DFT results

RPBE run on hexagonal Laves phase Os2Sc (remark: not checked against measurements) finished: λ = 0.882, transport e-ph coupling strength in the a direction, λtr,a = 0.862, c-axis transport electron–phonon coupling constant = 0.878, ω_log = 13.0 meV; vs experiment: electron–phonon coupling constant 0.64 (hexagonal Laves C14, MgZn2-type, by McMillan's formula, heat capacity with McMillan inversion)
r²SCAN + Boltzmann transport with a constant mean free path run on Ir2Lu5 (space group C2/c, monoclinic), r²SCAN geometry, b < c < a setting (remark: this method missed its lab check) finished: ordinary RH at 295 K (low-field limit, directional average, negative if electron-like) = -5.40 ×10⁻¹⁰ m³/C